Calculations on monoclinic TlSe2Cl6 (C2/c) with r²SCAN+rVV10 yield an average partial charge on thallium by Bader partitioning of 0.79 e, an average partial charge on selenium by Bader partitioning of 0.84 e and an average partial charge on chlorine by Bader partitioning of -0.41 e. With r²SCAN+rVV10 shifted to the HSE06 gap, we obtain for monoclinic C12H11N2O8V (P21/m) an E_onset (direct absorption, α = 1/μm) of 4.08 eV, a calculated energy difference ΔE (absorption onset minus band gap) of 0.88 eV, an E_onset (direct absorption, α = 10/μm) of 4.43 eV, an α_dir(589 nm) of 0.00 per μm and a maximum theoretical PV efficiency for a 0.5-micrometer-thick absorber (direct absorption only) of 0.1 %. With r²SCAN+rVV10, we obtain for monoclinic Sr2GeAsP (P21/m) a wavelength of the dip in reflectivity of 470 nm and a reflectivity at the dip wavelength of 30 %. With r²SCAN+rVV10, we obtain for tetragonal YOAt (P4/nmm) an in-plane (ab) electron effective mass of 2.3 m_0 and an electron effective mass along [001] of 0.96 m_0. Calculations on K2SiH2F4 (C2/m) with DFT-r2SCAN yield a mean atoms-in-molecules (AIM) basin volume for K of 18.5 Å^3, a mean atoms-in-molecules (AIM) basin volume for Si of 2.9 Å^3, a mean atoms-in-molecules (AIM) basin volume for H of 10.4 Å^3 and a mean atoms-in-molecules (AIM) basin volume for F of 14.3 Å^3. With r²SCAN+rVV10, we obtain for RbNpSe2 (R-3m) a V/N of 32.0 Å3/atom. With DFT-r2SCAN, we obtain for tetragonal IrFeYGe2 (I-4m2) a plasma energy ħω_p of 2.32 eV, an rms Fermi velocity ⟨v_F²⟩^(1/2) of 2.45 ×10⁵ m/s, a bulk resistivity × electron mean free path of 25.8 ×10⁻¹⁶ Ω m², a min. plasma freq. of 2.13 eV, a largest intraband plasma frequency of 2.67 eV and a resistivity–mean free path product along the best axis of 23.5 ×10⁻¹⁶ Ω m². Calculations on rhombohedral K6GeBr8 (R-3) with r²SCAN+rVV10 yield a convex hull distance ΔE_hull of 38 meV per atom, a cohesive energy of 3.10 eV per atom and a calculated density of 3.15 g/cm³. Calculations on orthorhombic Cu2GeTeS2 (Imm2) with DFT-r2SCAN yield an average partial charge on copper by Bader partitioning of 0.48 e, an average partial charge on germanium by Bader partitioning of 0.90 e, an average partial charge on tellurium by Bader partitioning of -0.23 e and an average partial charge on sulfur by Bader partitioning of -0.81 e. Calculations on orthorhombic InZnRhNi (Pmmm) with DFT-r2SCAN yield a nickel 3d density of states at the Fermi energy per eV per nickel atom of 0.25, a rhodium 4d density of states at the Fermi energy per eV per rhodium atom of 0.33, a zinc 3d density of states at the Fermi energy per eV per zinc atom of 0.008, an indium 5s density of states at the Fermi energy per eV per indium atom of 0.045 and an indium 5p density of states at the Fermi energy per eV per indium atom of 0.19. With r²SCAN shifted to the HSE06 gap, we obtain for sodalite-type Al3Li4Si3O12Cl an E_onset (direct absorption, α = 10/μm) of 8.18 eV, an α_dir(589 nm) of 0.00 per μm and a maximum theoretical PV efficiency for a 0.5-micrometer-thick absorber (direct absorption only) of 0.0 %. With DFT-r2SCAN, we obtain for rhombohedral Cr3CoNa3S8 (R-3m) a μ_0M of 0.34 T and a spin polarization at the Fermi level of 96 %. Calculations on Ca4OCl6 (P63mc) with DFT-r2SCAN yield an electric field gradient V_zz at O of 0.143 ×10²¹ V/m², an EFG asymmetry parameter η at the O site of 0.00, a magnitude of e²qQ/h at the O site of 0.088 MHz and a highest pure quadrupole resonance frequency of oxygen of 0.026 MHz. With DFT-HSE06, we obtain for monoclinic ZnNa2KF6 (P21/c) a maximum magnitude of the atomic-sphere moment μ(Zn) of 0.33 μ_B and a maximum magnitude of the atomic-sphere moment μ(F) of 0.18 μ_B. Calculations on orthorhombic CuScB4 (Pbam) with DFT-r2SCAN yield an average partial charge on scandium by Bader partitioning of 1.71 e, an average partial charge on copper by Bader partitioning of 0.32 e and an average partial charge on boron by Bader partitioning of -0.51 e. With r²SCAN+U shifted to the HSE06 gap, we obtain for rhombohedral CoFe2P3O12 (R-3c) a calculated energy difference ΔE (absorption onset minus band gap) of 0.01 eV, an E_onset (direct absorption, α = 10/μm) of 1.86 eV, an α_dir(589 nm) of 20 per μm and a maximum theoretical PV efficiency for a 0.5-micrometer-thick absorber (direct absorption only) of 26.8 %. Calculations on orthorhombic Pt6NiFe2 (Fmmm) with DFT-r2SCAN yield a heat of formation of -0.29 eV per atom. With r²SCAN+SOC, we obtain for orthorhombic Na2KAsO4 (Pmn21) a SOC-corrected r2SCAN band gap of 4.31 eV. Calculations on tetragonal Pd9ZrLa2 (P4/mmm) with DFT-r2SCAN yield a R(450 nm) of 52 %, a R(550 nm) of 57 %, a R(633 nm) of 54 % and a R(650 nm) of 53 %. Calculations on tetragonal AuTi2HfC (P4/mmm) with DFT-r2SCAN yield a ρλ along the worst axis of 32.0 ×10⁻¹⁶ Ω m². Calculations on RuIn3 (P42/mnm) with GW (G0W0 from r²SCAN) yield a calculated smallest direct band-gap energy E_g,dir of 0.90 eV, a spectral weight of the quasiparticle peak at the VBM of 0.76, a quasiparticle renormalization factor Z at the CBM of 0.75, a calculated E_g (with SOC) of 0.49 eV and a calculated min. direct gap (incl. SOC) of 0.90 eV. With r²SCAN+rVV10, we obtain for monoclinic AgCaSb (P21/m) a V/N of 24.4 Å3/atom. In experiments on AgCaSb (Pnma), the volume is 24.75 Å³/atom (diffraction). With DFT-r2SCAN, we obtain for cubic Mg23Ca6 (Fm-3m) a heat of formation of -0.07 eV per atom. Calculations on triclinic C30H22N4O8 (P-1) with r²SCAN+rVV10 yield a band gap pressure coefficient of 85.7 meV/GPa, a calculated volume deformation potential of the band gap a_V of -1.42 eV, a calculated hydrostatic deformation potential of the lowest direct gap (dE/d ln V) of -1.59 eV and an incompressibility K of 16.6 GPa. Calculations on tetragonal Rb4OI2 (I4/mmm) with r²SCAN+rVV10 yield an average partial charge on rubidium by Bader partitioning of 0.79 e, an average partial charge on oxygen by Bader partitioning of -1.51 e and an average partial charge on iodine by Bader partitioning of -0.82 e. Calculations on monoclinic PuAgNaS3 (P21/m) with DFT-r2SCAN yield a V/N of 23.7 Å3/atom. With r²SCAN+rVV10, we obtain for monoclinic Tl2SbCl5 (C2) a mean atoms-in-molecules (AIM) basin volume for Tl of 33.5 Å^3, a mean atoms-in-molecules (AIM) basin volume for Sb of 20.0 Å^3 and a mean atoms-in-molecules (AIM) basin volume for Cl of 31.9 Å^3. Calculations on hexagonal CuNi3 (P-6m2) with DFT-r2SCAN yield a CIE L* of 87, a redness (a*) of -2, a b* value of 4 and a C* of 5. With DFT-r2SCAN, we obtain for tetragonal Au4Ag4Mg (I4/mmm) a minimum Mg–Au interatomic distance of 2.86 Å and a d_NN(Ag–Ag) of 2.88 Å. With DFT-r2SCAN, we obtain for tetragonal In3Mg4 (I4/mmm) a plasma energy ħω_p of 7.47 eV, an rms Fermi velocity ⟨v_F²⟩^(1/2) of 11.8 ×10⁵ m/s, a bulk resistivity × electron mean free path of 10.7 ×10⁻¹⁶ Ω m², a min. plasma freq. of 6.24 eV, a largest intraband plasma frequency of 8.02 eV and a resistivity–mean free path product along the best axis of 9.45 ×10⁻¹⁶ Ω m². With r²SCAN+rVV10, we obtain for Na2MgZnBi2 (Ibam) a magnitude of e²qQ/h at the Mg site of 1.50 MHz, a highest pure quadrupole resonance frequency of magnesium of 0.451 MHz, an electric field gradient V_zz at Zn of 1.34 ×10²¹ V/m², an EFG asymmetry parameter η at the Zn site of 0.42, a magnitude of e²qQ/h at the Zn site of 3.95 MHz and a highest pure quadrupole resonance frequency of zinc of 1.15 MHz. Calculations on monoclinic Zr3Sc7 (C2/m) with DFT-r2SCAN yield a plasma energy ħω_p of 1.91 eV, an rms Fermi velocity ⟨v_F²⟩^(1/2) of 1.73 ×10⁵ m/s, a bulk resistivity × electron mean free path of 26.2 ×10⁻¹⁶ Ω m², a min. plasma freq. of 1.52 eV, a largest intraband plasma frequency of 2.16 eV and a resistivity–mean free path product along the best axis of 20.1 ×10⁻¹⁶ Ω m².